formula  space group  functional  result  measured
FePdSb<sub>4</sub>  P2/m  DFT (r2SCAN)  largest atomic magnetic moment 1.45 μB; spontaneous magnetization 0.00 T; abs(P(E<sub>F</sub>)) 0.0 %; magnetic energy difference ΔE = E<sub>other</sub> − E<sub>FM</sub> (lowest-energy other order) -19 meV per magnetic atom  -
FeMnO<sub>5</sub>Sr<sub>2</sub>  I4mm  DFT (r2SCAN)  largest atomic magnetic moment 3.46 μB; spontaneous magnetization 0.00 T; magnetic energy difference ΔE = E<sub>other</sub> − E<sub>FM</sub> (lowest-energy other order) -192.5 meV per magnetic atom  -
GaMnO<sub>5</sub>Sr<sub>2</sub>  Cmc2<sub>1</sub>  DFT (r2SCAN)  largest atomic magnetic moment 3.16 μB; spontaneous magnetization 0.00 T; magnetic energy difference ΔE = E<sub>other</sub> − E<sub>FM</sub> (lowest-energy other order) -36 meV per magnetic atom  GaMnO5Sr2 (Ima2): ordered moment 3.16 μB (for Mn, neutron powder diffraction)
Co<sub>5</sub>O<sub>12</sub>P<sub>3</sub>  P1  DFT (r2SCAN)  largest atomic magnetic moment 2.47 μB; spontaneous magnetization 0.34 T; abs(P(E<sub>F</sub>)) 100 %; magnetic energy difference ΔE = E<sub>other</sub> − E<sub>FM</sub> (lowest-energy other order) -2.6 meV per magnetic atom  -
Fe<sub>4</sub>Na<sub>3</sub>O<sub>8</sub>  P-4  r2SCAN+U  largest atomic magnetic moment 3.71 μB; spontaneous magnetization 0.06 T; magnetic energy difference ΔE = E<sub>other</sub> − E<sub>FM</sub> (lowest-energy other order) -223 meV per magnetic atom  -
MgO<sub>5</sub>V<sub>2</sub>  Cmcm  r2SCAN+U  largest atomic magnetic moment 0.70 μB; spontaneous magnetization 0.00 T; magnetic energy difference ΔE = E<sub>other</sub> − E<sub>FM</sub> (lowest-energy other order) -3 meV per magnetic atom  -
Heusler AlFe<sub>2</sub>Ti  -  DFT (PBE)  largest atomic magnetic moment 0.61 μB; spontaneous magnetization 0.22 T; abs(P(E<sub>F</sub>)) 87 %; magnetic energy difference ΔE = E<sub>other</sub> − E<sub>FM</sub> (lowest-energy other order) 24 meV per magnetic atom  AlFe2Ti (phase not stated): saturation moment per atom 0.0275 μB (4.2 K)
CdO<sub>4</sub>V<sub>2</sub>  I4<sub>1</sub>/a  r2SCAN+U  largest atomic magnetic moment 1.54 μB; spontaneous magnetization 0.00 T; magnetic energy difference ΔE = E<sub>other</sub> − E<sub>FM</sub> (lowest-energy other order) -1 meV per magnetic atom  CdO4V2 (I41/amd): ordered moment 1.19 μB (powder, for V)